compound & space group & case & functional & remark & result & experimental value \\
\hline
Zr3S2Se2Te2 & P-3m1 & -1% biaxial strain in the (0001) plane & BEEF-vdW & - & volume 27.9 Å³/atom & - \\
Zn$_{2}$CoMn & I4/mmm & under 3 GPa & PBEsol & - & volume 12.0 Å³/atom & - \\
Pd$_{2}$Rh$_{2}$Co & I4/mmm & - & r²SCAN & - & net magnetic moment 0.98 μB/atom & - \\
VAg6In & P4/mmm & - & PBEsol & not the ground state & formation energy 0.14 eV/atom & - \\
Sn$_{2}$Nb & Fddd & +1.6% biaxial strain parallel to (001) & r²SCAN & - & lattice constant a 5.780 Å; lattice constant b 10.05 Å; lattice constant c 19.00 Å; density 7.953 g/cm³; mean distance to the nearest neighbour 2.907 Å; shortest distance from Sn to its first shell of neighbours 2.865 Å & Sn2Nb (Fddd): a = 5.626, b = 9.874, c = 19.116 Å (diffraction, on the paper's own axes); unstrained Sn2Nb (Fddd): density 8.08 g/cm³ \\
GaNi$_{2}$Co & P4/mmm & - & PBEsol+DMFT & - & calculated band gap 0.00 eV & - \\
InCu$_{4}$Au & Cmmm & - & PBEsol & - & formation energy -0.03 eV/atom & - \\
ScC$_{2}$ & C2/c & - & PBEsol & - & density 3.419 g/cm³; mean distance to the nearest neighbour 1.599 Å; lattice constant a 5.774 Å; lattice constant b 3.777 Å; lattice constant c 6.323 Å; β of the conventional cell 103.6 ° & - \\
La4Al3In & C2/m & - & rev-vdW-DF2 & - & volume 27.6 Å³/atom & - \\
InSe & C2/m & -1.5% biaxial strain parallel to (100) & optPBE-vdW & - & mean electron effective mass 0.21 m_e & unstrained InSe (phase not stated): electron mass 0.143 m_e \\
cubic NbNaO$_{3}$ & - & - & HSE06 & - & lowest optical phonon at the zone centre (negative if imaginary) -201.3 cm⁻¹ & - \\
C$_{14}$H$_{4}$Cl$_{6}$N$_{4}$ & P$\bar{1}$ & - & rVV10 & doubtful & mean electron effective mass 4.31 m_e & - \\
Sn$_{2}$ScLiO$_{6}$ & R3 & - & PBEsol & - & volume 11.5 Å³/atom & - \\
PbCd2SnSe4 & C2 & - & PET-OMAD-S (machine-learned potential) & - & transverse speed of sound in a polycrystal 1.776 km/s; elastic Debye temperature 203.3 K & - \\
Rh$_{2}$YMgSi$_{2}$ & P$\bar{3}$m1 & - & LDA & - & density of states within about 0.2 eV of the Fermi level 0.413 states/eV per atom & - \\
BaC4O4 & I41/amd & - & r²SCAN & - & formation energy -1.29 eV/atom & - \\